DFT results

With r2SCAN, we obtain for InGaAsSb in R3m (remark: doubtful: the gap is so narrow that the bands may be crossed or inverted) a calculated energy gap of 0.14 eV. Calculations on anduoite (RuAs₂) (+1% (001) biaxial strain) with PBE yield a strain energy of 3.993 meV/atom and a mean in-plane stress (negative in compression) of 3.743 GPa. With LDA+U, we obtain for NaKNiF₄ in I4mm (+2.4% (001) biaxial strain) a maximum local spin moment of 1.759 μB. Calculations on Li2O in Fm-3m (+2.4% biaxial strain in the (110) plane) with rigid-ion Morse (force field) yield a lowest zone-center optical phonon frequency (negative if imaginary) of 443.0 cm^-1. With r2SCAN, we obtain for a 2D sheet of NbSe₂ (biaxially strained in plane by +1.5%) an E_vac − EF of 5.75 eV. With PBE, we obtain for SnSiN₂O in Cc (remark: doubtful) a mh* (harmonic average over directions) of 3.616 m_e. Calculations on Ga₆P₂AsSb₃ in Pmm2 with PBEsol yield an atomic volume of 24.5 A^3/atom. With LDA, we obtain for IrNi₃Si₄ in Pm an atomic volume of 12.2 A^3/atom. Calculations on Pb2ZrTiO6 in Fm-3m (at 2.5 GPa) with PET-OMat-S (machine-learned potential) yield an atomic volume of 13.3 A^3/atom. With r2SCAN, we obtain for ordered PbS₀.₉Se₀.₁ in C2/m (+1.5% uniaxial strain parallel to [001]) a lattice parameter a of 30.27 Å, a b-axis length of 4.203 Å, a c of 8.602 Å, a mass density of 7.479 g cm⁻³, a mean nearest-neighbour distance of 2.975 Å and a shortest bond length from S to its first coordination sphere of 2.963 Å. With PBE+SOC, we obtain for SnSi₂CGe₂ in P3m1 a near-Fermi-level density of states (DOS, window half-width ≈ 0.2 eV) of 0.271 states/eV per atom. With PBEsol, we obtain for Fe₂Co₃Ni₃ in Pmmm a calculated energy gap of 0.00 eV. Calculations on B1 PbSe (-0.8% uniaxial strain parallel to [110]) with LDA yield a lowest zone-center optical phonon frequency (negative if imaginary) of 30.95 cm^-1. Calculations on Mn2NiGaN in P4/mmm with r2SCAN (remark: doubtful: it includes the strain energy of another functional's geometry) yield a ΔHf of -0.27 eV atom⁻¹. With SCAN, we obtain for TiTaRuCu in P4mm a near-Fermi-level density of states (DOS, window half-width ≈ 0.2 eV) of 0.554 states/eV per atom and a mean magnitude of the group velocity on the Fermi surface of 2.683 10⁵ m/s. With PBE, we obtain for CuPbP₂ in I4̄2d an atomic volume of 22.9 A^3/atom. As measured, unstrained LiTaO3 (R3c) has a volume of 10.56 Å³/atom (diffraction). With LDA, we obtain for LiNbO3-type LiTaO₃ (-1.2% (112̄0) biaxial strain) an atomic volume of 10.0 A^3/atom. Calculations on fluorite-type PtSn2 in Fm-3m with r2SCAN yield a near-Fermi-level density of states (DOS, window half-width ≈ 0.2 eV) of 0.317 states/eV per atom, a mean magnitude of the group velocity on the Fermi surface of 9.327 10⁵ m/s, a GH of 27.55 GPa, a VRH Young's modulus of 76.00 GPa, a stiffness matrix element C11 of 148.9 GPa and a stiffness matrix element C12 of 83.03 GPa. Calculations on Cs5NaSe3 in P-62m with PBEsol (remark: doubtful) yield a one-third of the trace of the high-frequency dielectric tensor of 4.127 and a static refractive index n(0) averaged over directions of 2.031. With PBE+D3, we obtain for InGa₂AlP₄ in Pm a calculated lowest direct bandgap of 1.107 eV. Calculations on PdNiSi₂ in P2₁/m (+1.5% (001) biaxial strain) with PW91 yield a near-Fermi-level density of states (DOS, window half-width ≈ 0.2 eV) of 0.316 states/eV per atom, a strain energy of 4.219 meV/atom and a mean in-plane stress (negative in compression) of 3.287 GPa. Calculations on LiGaSSe in P3m1 (+2% (0001) biaxial strain) with PBE+D3(BJ) yield a near-Fermi-level density of states (DOS, window half-width ≈ 0.2 eV) of 0.166 states/eV per atom, a strain energy of 2.990 meV/atom and a mean in-plane stress (negative in compression) of 1.258 GPa. With GLLB-SC, we obtain for Sr2ZrTiO6 in P4/mcc (+3% biaxial strain in the (001) plane) (remark: doubtful) a mh* (harmonic average over directions) of 2.304 m_e. Experimentally, MgSc2S4 (Fd-3m) has a band gap of 3.0 eV (powder, 300 K, optical). With HSE06, we obtain for MgSc₂S₄ thiospinel a calculated energy gap of 2.62 eV. With r2SCAN, we obtain for ordered W₀.₂₅Mo₀.₇₅C in Pmm2 (+0.8% (001) biaxial strain) a near-Fermi-level density of states (DOS, window half-width ≈ 0.2 eV) of 0.187 states/eV per atom, a strain energy of 3.284 meV/atom and a mean in-plane stress (negative in compression) of 6.377 GPa. Calculations on PdP2 in C2/c (+1% biaxial strain in the (001) plane) with LDA (remark: without LO-TO splitting) yield an ω_max(Γ) of 467 cm^-1. With PET-MAD-S 1.6 (machine-learned potential), we obtain for La₃Sc₃Tl₂C₂ in P4̄m2 a ΔHf of -0.49 eV atom⁻¹. With LDA, we obtain for ScBiSe₂Te in R3m (remark: without LO-TO splitting) an ω_max(Γ) of 248 cm^-1. With LDA, we obtain for Bi₄SSe₃I₄ in Pm (remark: doubtful: it includes the strain energy of another functional's geometry) a ΔHf of -0.59 eV atom⁻¹. With PBE, we obtain for MoCo₂ in Fd3̄m (+2.4% (001) biaxial strain) a calculated energy gap of 0.00 eV. Calculations on ZnSiO₃ in R32 with PBEsol yield a static εr of 17.3. Calculations on NbZrC₂ in R3̄m with SCAN yield a near-Fermi-level density of states (DOS, window half-width ≈ 0.2 eV) of 0.307 states/eV per atom and a mean magnitude of the group velocity on the Fermi surface of 6.587 10⁵ m/s.